{"compound": "TiAl5", "space_group": "C2/m, No. 12", "system": "Ge on the Al site (site 1 of 3), 1 in 30", "method": "HSE06 hybrid DFT", "density of states within about 0.4 eV of the Fermi level [states/eV per atom]": 0.463}
{"compound": "La8SbAs4S3", "space_group": "R-3m, No. 166", "method": "MACE-MPA-0 (machine-learned potential)", "volume [Å³/atom]": 28.7}
{"compound": "NpAu2Si2", "space_group": "I4/mmm, No. 139", "method": "DFT-LDA", "calculated band gap [eV]": 0.00}
{"compound": "CuNi3O4", "space_group": "Fmmm, No. 69", "method": "MACE-MPA-0 (machine-learned potential)", "bulk modulus [GPa]": 109}
{"compound": "ordered In0.5Al0.5As0.25Sb0.75", "space_group": "P1, No. 1", "method": "HSE12s", "calculated band gap [eV]": 0.81}
{"compound": "InGaNAs", "space_group": "Cm, No. 8", "system": "(010) face, 3.7 Å film", "method": "HSE12s", "calculated smallest direct gap [eV]": 2.351}
{"compound": "CaP (calcium monophosphide)", "space_group": "P-62m, No. 189", "system": "Pb on the P site (site 1 of 2), 1 in 18", "method": "optB86b-vdW", "calculated gap between filled and empty levels [eV]": 0.000}
{"compound": "Ag2Cu7", "space_group": "P-31m", "method": "r²SCAN+D3(BJ)-ATM", "density of states within about 0.2 eV of the Fermi level [states/eV per atom]": 0.270}
{"compound": "CsYCdBr6", "space_group": "P312, No. 149", "system": "neutral Li interstitial defect, 27-atom cell, from the pure elements", "method": "MACE-MPA-0 (machine-learned potential)", "remark": "doubtful: the cell's symmetry or starting geometry may have kept it from a lower structure", "defect formation energy [eV]": -1.14}
{"compound": "ZrGeO4", "space_group": "I41/amd", "method": "rigid-ion Morse (force field)", "volume [Å³/atom]": 11.8, "lab value": "ZrGeO4 (I41/a): volume 10.41 Å³/atom (diffraction)"}
{"compound": "Ru7B3", "space_group": "P63mc, No. 186", "method": "r²SCAN+SOC", "density of states within about 0.4 eV of the Fermi level [states/eV per atom]": 0.819}
{"compound": "ordered HfSe1.5Te0.5", "space_group": "P3m1, No. 156", "method": "r²SCAN+D3(BJ)", "lattice constant a [Å]": 3.799, "lattice constant c [Å]": 25.49}